triiron nitride in #182 by r²SCAN+rVV10 → net magnetization 1.80 Bohr magnetons per atom; vs measured: saturation moment per atom = 1.5 μB (spontaneous magnetisation)
Ti4Pt3NiGe4 in #160, (0001) plane strained biaxially by +1.5% by mBJ (remark: doubtful) → effective mass of electrons 2.70 m_0